Calculated properties

NaYF4 in R-3m, (11-20) surface, 5.7 Å film by HSEsol → calculated VBM–CBM gap 7.98 eV
rhombohedral C in R-3m, #166, two-dimensional structure, layer count 2 by rev-vdW-DF2 → cleavage energy 0.39 J/m²
rhombohedral InAlPSb in R3m, #160, (11-20) surface plane, thickness t = 6.4 Å by PBEsol → E_vac − E_VBM 5.07 eV
rhombohedral ordered CdSe0.2Te0.8 in R3m, #160, (010) surface plane, thickness t = 4.5 Å by r2SCAN → CBM depth below vacuum 3.26 eV
HfZrSn2S8 in Pm by MS2 (remark: doubtful: it includes the strain energy of another functional's geometry) → formation enthalpy -1.08 eV/atom
monoclinic SnPb5C2Ge4 in C2, #5 by PBEsol+D3 → electronic DOS in a window of about ±0.4 eV centered on the Fermi energy 0.260 states/eV per atom
beta-Sn3N4 in P63/m by HSE06@PBE → calculated VBM–CBM gap 1.29 eV [experimental value: Sn3N4 (Fd-3m): band gap = 1.6 eV (powder, soft X-ray absorption and emission spectroscopy)]
monoclinic Ga2Al2P3As in Cm, #8 by PBE → mean separation ⟨d⟩ between gallium and its 4 closest neighbors 2.414 Å